Calculations on Ag2ZnSnOTe3 in Cm with MACE-MPA-0 (machine-learned potential) yield a bulk modulus of 40 GPa.
With r²SCAN+D3(BJ), we obtain for VSe2 in No. 164 (non-spin-polarized) a density of states within about 0.4 eV of the Fermi level of 0.643 states/eV per atom and an energy relative to the ferromagnetic start of 135.7 meV per V atom.
Calculations on Cs2SrS2O8 in No. 166 with DD-RSH-CAM yield a calculated smallest direct gap of 10.16 eV.
With r²SCAN, we obtain for RhSn2 in No. 140 (under biaxial strain of -1% in the (110) plane) a volume of 20 Å³ per atom. As measured, unstrained RhSn2 (I4/mcm) has a volume of 19.25 Å³/atom (diffraction).